DFT results

Within GGA-PBEsol, Pd2Ag2Al in I4/mmm (sheared by +1.5% between the [100] and [001] axes) is found to have a calculated energy band gap of 0.0 eV.

Within LDA (VWN), Mg3N2 in R-3c (-1% strain applied along the [0001] axis) is found to have a calculated energy band gap of 1.4 eV. Experiment gives unstrained Mg3N2 (anti-bixbyite, Ia-3) a band gap of 2.8 eV.

CdRhF6 in R-3 (same cell size and shape as HgRhF6) was studied in HISS, where its calculated energy band gap equals 3.6 eV.

Within LDA (VWN), NaBiTe2 in R-3m is found to have a calculated energy band gap of 0.9 eV.

Within r²SCAN, Ti3Fe2Ga in P4/mmm is found to have a calculated energy band gap of 0.0 eV.

Within rVV10, N in C2/c is found to have a calculated energy band gap of 7.1 eV. When N2 (Pa-3) is measured, the optical gap is 8.5 eV (film, 6 K, VUV absorption).

Mg2AgInSe4 in I-42m (at 3 GPa) was studied in HSE, where its calculated energy band gap equals 2.4 eV.

Within HSE, CsCd4P2As in P4/mmm is found to have a calculated energy band gap of 1.1 eV.

Within r2SCANh, AlBN2 in Pmc21 ((001) in-plane biaxial strain of +0.5%) is found to have a calculated energy band gap of 5.5 eV.

CuAlSnS4 in I-4 (same cell size and shape as CuAlSnSe4) was studied in DD-RSH-CAM, where its calculated energy band gap equals 3.0 eV.

Nb6CN5 in P-3m1 was studied in mBEEF, where its calculated energy band gap equals 0.0 eV.

Within rev-vdW-DF2, Mg2Sc2Cu3Zn in P-4m2 (same cell size and shape as Mg2Sc2Au3Zn) is found to have a calculated energy band gap of 0.0 eV.

HfAl2 in P6/mmm (on the lattice of YAl2) was studied in HSE, where its calculated energy band gap equals 0.0 eV.

Within HSE, MgTeSe4 in P2/c is found to have a calculated energy band gap of 0.0 eV.

Within HSE, LuIrF6 in R-3 is found to have a calculated energy band gap of 4.6 eV.

Within HSE06+D3(BJ), AlSiS in R-3m (pressure: 2 GPa) is found to have a calculated energy band gap of 1.4 eV.

Sc3AgAl2 in P4/mmm was studied in GGA-PBEsol, where its calculated energy band gap equals 0.0 eV.

Within HSE, Ag2Al3 in P-3m1 is found to have a calculated energy band gap of 0.0 eV.

Within MS1, fluorite-type PbO2 is found to have a calculated energy band gap of 0.0 eV. As measured, PbO2 (β, P42/mnm) has an optical gap of 1.7 eV.

Ta2O5 in C2/m was studied in HSE (remark: doubtful: a label or description may not fit the structure that was computed), where its calculated energy band gap equals 4.2 eV. In the lab, Ta2O5 (phase not stated) shows a band gap of 4.2 eV (300 K).

Within SCAN+rVV10, Si5C in P3m1 (pressure: 6 GPa) is found to have a calculated energy band gap of 0.0 eV.

2H-SiC (sheared by +4.5% between the [1-100] and [0001] axes) was studied in r²SCAN, where its calculated energy band gap equals 2.5 eV. When unstrained SiC (2H, P63mc) is measured, the band gap is 3.3 eV (298 K, indirect, approximate).

Within GAM, GaAl3P2Sb2 in R3m (sheared by +2.4% between the [11-20] and [1-100] axes) (remark: doubtful: the gap is so narrow that the bands may be crossed or inverted) is found to have a calculated energy band gap of 0.0 eV.

Within HSE, LaIrIn5 in P4/mmm is found to have a calculated energy band gap of 0.0 eV.